We ran PBE+U on MnCrSr₂O₅ (Ima2, no. 46) and found that its lattice constant a is 16.34 Å, its lattice constant b is 5.681 Å and its lattice constant c is 5.529 Å.
We ran PBE+U on Ba3Cr2MnO9 (C2) and found that its lattice constant a is 9.925 Å, its lattice constant b is 5.770 Å, its lattice constant c is 7.797 Å and its β of the conventional cell is 114.2 °.
Measurements on InSb (F-43m) at ambient pressure find a density of 5.775 g/cm³ (298 K). When indium antimonide (InSb) (R-3m, no. 166) (P = 2 GPa) is calculated with DFT (r2SCAN), the lattice constant a is 3.341 Å, the lattice constant c is 16.26 Å, the density is 7.499 g/cm³, the mean distance to the nearest neighbour is 3.326 Å and the mean distance from the In site to its 12 nearest neighbours is 3.333 Å.
When Al₄Ga₈PdGd₂ (P4/nbm, no. 125) is calculated with PBE+U, the lattice constant a is 6.049 Å and the lattice constant c is 15.74 Å.
We ran DFT-PBEsol on Ba2Hf2P3Cl3 (P-6m2) (-1.5% biaxial strain in the (0001) plane) and found that its lattice constant a is 6.587 Å, its lattice constant c is 6.179 Å, its density is 5.943 g/cm³, its mean distance to the nearest neighbour is 2.717 Å, its shortest distance from Hf to its first shell of neighbours is 2.538 Å and its longest distance from Hf to its first shell of neighbours is 2.745 Å.
When RuCo (C2/m) (+0.75% uniaxial strain along [010]) is calculated with DFT-PBE, the lattice constant a is 9.363 Å, the lattice constant b is 2.667 Å, the lattice constant c is 4.460 Å, the density is 10.79 g/cm³, the mean distance to the nearest neighbour is 2.538 Å and the shortest distance from Co to its first shell of neighbours is 2.519 Å.
We ran DFT (r2SCAN) on AlIn₄PAs₄ (Cm, no. 8) and found that its lattice constant a is 14.02 Å, its lattice constant b is 4.217 Å, its lattice constant c is 10.36 Å, its density is 5.093 g/cm³, its mean distance to the nearest neighbour is 2.547 Å and its β of the conventional cell is 119.5 °.
Experiment gives Bi2Te3 (R-3m) a = 4.383, c = 30.487 Å (tetradymite, 298 K) and a density of 7.74 g/cm³ (tellurobismuthite). When bismuth telluride (Bi₂Te₃) (R-3m, no. 166) is calculated with PBE+D3(BJ), the lattice constant a is 4.383 Å, the lattice constant c is 30.14 Å, the density is 7.956 g/cm³, the mean distance to the nearest neighbour is 3.102 Å, the shortest distance from Te to its first shell of neighbours is 3.069 Å and the longest distance from Te to its first shell of neighbours is 3.237 Å.
As measured, AgMg (Pm-3m) has a = 3.302 Å (diffraction) and a density of 6.033 g/cm³ (beta', single crystal, 300 K). When CsCl-type AgMg is calculated with DFT-PBE, the lattice constant a is 3.334 Å, the density is 5.924 g/cm³, the mean distance to the nearest neighbour is 2.887 Å, the shortest distance from Mg to its first shell of neighbours is 2.887 Å and the longest distance from Mg to its first shell of neighbours is 2.887 Å.
We ran PBE+U on Ni₃Na₂RbF₉ (P6₃/mmc, no. 194) and found that its lattice constant a is 5.748 Å and its lattice constant c is 14.23 Å.
We ran DFT-PBE on CdSnO₂ (Cm, no. 8) (Cm-type order, 100% pairs of dissimilar atoms) and found that its lattice constant a is 14.91 Å, its lattice constant b is 5.627 Å, its lattice constant c is 5.590 Å, its density is 5.675 g/cm³, its mean distance to the nearest neighbour is 2.156 Å and its β of the conventional cell is 99.94 °.
In experiments on Ga4GeO8 (C2/m), a = 12.169, b = 3.005, c = 9.414 Å (diffraction, on the paper's own axes). We ran DFT-PBE on alpha-Ga4GeO8 (C2/m) (at 12 GPa) and found that its lattice constant a is 11.71 Å, its lattice constant b is 3.008 Å, its lattice constant c is 9.447 Å, its density is 5.872 g/cm³, its mean distance to the nearest neighbour is 1.844 Å and its shortest distance from Ga to its first shell of neighbours is 1.817 Å.
We ran r2SCAN+D3(BJ) on GeSiBi₂Cl₂ (Pmm2, no. 25) and found that its lattice constant a is 3.975 Å, its lattice constant b is 4.077 Å, its lattice constant c is 11.31 Å, its density is 5.340 g/cm³ and its mean distance to the nearest neighbour is 2.483 Å.
As measured, WC (P-6m2) has a = 2.9, c = 2.83 Å (hexagonal) and a density of 15.7 g/cm³ (pore-free). When alpha-tungsten carbide is calculated with DFT-PBEsol, the lattice constant a is 2.901 Å, the lattice constant c is 2.831 Å, the density is 15.76 g/cm³, the mean distance to the nearest neighbour is 2.193 Å, the shortest distance from W to its first shell of neighbours is 2.193 Å and the longest distance from W to its first shell of neighbours is 2.193 Å.
When Ga₃Ni₉C (P4/mmm, no. 123) is calculated with DFT-PBE, the lattice constant a is 3.723 Å, the lattice constant c is 10.61 Å, the density is 8.468 g/cm³, the mean distance to the nearest neighbour is 2.248 Å, the shortest distance from Ni to its first shell of neighbours is 1.860 Å and the longest distance from Ni to its first shell of neighbours is 2.632 Å.
We ran PBE+U on GdCuGa4 (Cmcm) and found that its lattice constant a is 4.129 Å, its lattice constant b is 15.80 Å and its lattice constant c is 6.746 Å.
When CuAlO2 (rhombohedral, R-3m) is measured, the density is 5.104 g/cm³ (X-ray). We ran DFT (r2SCAN) on cuprous aluminate (CuAlO₂) (P3m1, no. 156) and found that its lattice constant a is 3.032 Å, its lattice constant c is 5.519 Å, its density is 4.630 g/cm³, its mean distance to the nearest neighbour is 1.818 Å and its shortest distance from Cu to another atom is 2.051 Å.
Experimentally, unstrained Sr3CoIrO6 (R-3c) has a = 9.621, c = 11.154 Å (X-ray powder diffraction). When Sr3CoIrO6 (R-3c) (+4.5% biaxial strain in the (0001) plane) is calculated with DFT-PBEsol, the lattice constant a is 9.980 Å, the lattice constant c is 10.75 Å, the density is 6.556 g/cm³, the mean distance to the nearest neighbour is 2.173 Å, the shortest distance from O to its first shell of neighbours is 2.034 Å and the longest distance from O to its first shell of neighbours is 2.158 Å.
We ran DFT-PBE on Y2GaScN4 (P3m1) (at 3 GPa) and found that its lattice constant a is 3.722 Å, its lattice constant c is 10.09 Å, its density is 4.781 g/cm³, its mean distance to the nearest neighbour is 2.094 Å and its mean distance from the Sc site to its 4 nearest neighbours is 2.139 Å.
When Sn₂NiCu₃Au₂ (Pm, no. 6) is calculated with DFT-PBE, the lattice constant a is 5.651 Å, the lattice constant b is 4.432 Å, the lattice constant c is 5.686 Å, the density is 11.41 g/cm³, the mean distance to the nearest neighbour is 2.686 Å and the β of the conventional cell is 115.9 °.
When hydrogen chloride (HCl) (I4mm, no. 107) is calculated with r2SCAN+D3(BJ) (remark: doubtful), the lattice constant a is 3.844 Å and the lattice constant c is 5.178 Å.
We ran DFT-PBEsol on CoMnB₂ (Pmn2₁, no. 31) and found that its lattice constant a is 3.010 Å, its lattice constant b is 5.220 Å, its lattice constant c is 3.974 Å, its density is 7.206 g/cm³, its mean distance to the nearest neighbour is 1.959 Å and its shortest distance from Co to its first shell of neighbours is 2.081 Å.
When CuNiIrRu (Pmm2, no. 25) is calculated with DFT-PBE, the lattice constant a is 2.686 Å, the lattice constant b is 3.716 Å, the lattice constant c is 5.183 Å, the density is 13.34 g/cm³, the mean distance to the nearest neighbour is 2.569 Å and the shortest distance from Ni to its first shell of neighbours is 2.573 Å.
We ran DFT-PBEsol on Ag4PdNiSn2 (Pm) and found that its lattice constant a is 5.041 Å, its lattice constant b is 4.584 Å, its lattice constant c is 5.756 Å, its density is 10.41 g/cm³, its mean distance to the nearest neighbour is 2.772 Å and its β of the conventional cell is 90.95 °.
When NiFeP (Pm, no. 6) (biaxially strained by +2% in the (010) plane) is calculated with DFT-PBE, the lattice constant a is 5.916 Å, the lattice constant b is 3.312 Å, the lattice constant c is 5.948 Å, the density is 7.167 g/cm³, the mean distance to the nearest neighbour is 2.258 Å and the shortest distance from Fe to its first shell of neighbours is 2.181 Å.
In experiments on InSe (R3m), a = 4, c = 24.946 Å (γ-3R, single crystal) and the density is 5.59 g/cm³ (rhombohedral). When indium monoselenide (InSe) (R3m, no. 160) is calculated with PBE+D3(BJ), the lattice constant a is 4.025 Å, the lattice constant c is 24.82 Å, the density is 5.543 g/cm³ and the mean distance to the nearest neighbour is 2.655 Å.
When SrMn2Ge2O8 (P1) is calculated with PBE+U, the lattice constant a is 5.222 Å, the lattice constant b is 5.279 Å and the lattice constant c is 7.955 Å.
We ran DFT-PBE on HfMoN2 (P-3m1) (+1% biaxial strain in the (11-20) plane) and found that its lattice constant a is 2.979 Å, its lattice constant c is 5.853 Å, its density is 11.26 g/cm³, its mean distance to the nearest neighbour is 2.240 Å, its shortest distance from Hf to its first shell of neighbours is 2.274 Å and its longest distance from Hf to its first shell of neighbours is 2.278 Å.
When SiBr4 (P21/c) is measured, a = 10.132, b = 6.7, c = 10.239 Å (147 K, synchrotron X-ray powder diffraction, on the paper's own axes). When SiBr4 (phase not stated) at ambient pressure is measured, the density is 3.292 g/cm³ (194 K, solid). We ran r2SCAN+D3(BJ) on β-silicon tetrabromide (P = 1 GPa) and found that its lattice constant a is 9.729 Å, its lattice constant b is 6.490 Å, its lattice constant c is 9.813 Å, its density is 3.809 g/cm³, its mean distance to the nearest neighbour is 2.189 Å and its shortest distance from Br to its first shell of neighbours is 2.187 Å.
When Ga₄Fe₄Ca₃ (I-43m, no. 217) is calculated with DFT-PBE, the lattice constant a is 7.513 Å.
We ran DFT-PBEsol on TaMo2WAs6 (Cm) (+3% uniaxial strain along [010]) and found that its lattice constant a is 13.12 Å, its lattice constant b is 3.367 Å, its lattice constant c is 9.497 Å, its density is 9.561 g/cm³, its mean distance to the nearest neighbour is 2.530 Å and its shortest distance from W to its first shell of neighbours is 2.523 Å.
When a two-dimensional structure of MoWO₆ is calculated with DFT-PBEsol, the lattice constant a is 3.706 Å, the lattice constant b is 3.804 Å, the mean distance to the nearest neighbour is 1.779 Å, the height between the outermost atoms is 6.331 Å, the shortest distance from W to its first shell of neighbours is 1.697 Å and the longest distance from W to its first shell of neighbours is 1.997 Å.